When tetragonal In2SnTe in I-42d is calculated with the study of doping limits (r2SCAN+rVV10, against HSE06's band edges), the p-type doping limit above the valence-band top is 0.09 eV and the n-type doping limit below the conduction-band bottom is -0.421 eV. We ran r2SCAN meta-GGA on Mn4Co8Ga3Si in Pm-3m and found that its volume is 11 Å³ per atom. When MoNi4 in I4/m is calculated with r2SCAN meta-GGA, the energy of formation is 0.0 eV per atom. We ran HSE06 hybrid DFT on tetragonal Li2MgSnSe4 in I-4 and found that its calculated band gap is 2.8 eV. Experimentally, Li2MgSnSe4 (orthorhombic) has a band gap of 2.62 eV. When tetragonal Cu3AlS4 in I-42m is calculated with HSE06 hybrid DFT, the calculated band gap is 0.0 eV. When orthorhombic SrY2O4 in Pnma is calculated with r2SCAN+rVV10, the shear modulus is 70 GPa and the Young's modulus is 176 GPa. When it is measured, the shear modulus is 64 GPa (polycrystal, 99% dense, ultrasonic pulse-echo) and the Young's modulus is 162 GPa (CaFe2O4 type, orthorhombic, ceramic, 298 K, about 99% dense, ultrasonic pulse-echo). We ran r2SCAN meta-GGA on the (001) tetragonal TaSiAs surface in P4/nmm and found that its surface energy is 0.9 J/m². When the (010) monoclinic Na2SnSe3 surface in P21/c is calculated with r2SCAN+rVV10, the surface energy is 0.3 J/m². When B3 MgS is calculated with EOM-CCSD, the mean energy of the F centre's absorption band by EOM-CCSD is 3.24 eV, the photon energy of the lowest part of the F centre's band by EOM-CCSD is 3.24 eV and the splitting of the F centre's band by EOM-CCSD is 0.00 eV. When a neutral N vacancy in monoclinic La2Fe2Ge2N in C2/m (in the nitrogen-rich limit) is calculated with r2SCAN meta-GGA, the defect formation energy is 3.2 eV. We ran HSE06 hybrid DFT on epsilon-Ag2V4O11 in C2/m and found that its net moment is 0.0 μB per atom. We ran an estimate of Ce³⁺'s light (r2SCAN+U ΔSCF and a learned potential's force constants, scaled to measurement) on orthorhombic Sr2Ga2O5 in Pbca and found that its estimated energy of Ce³⁺'s 5d-4f emission is 2.76 eV.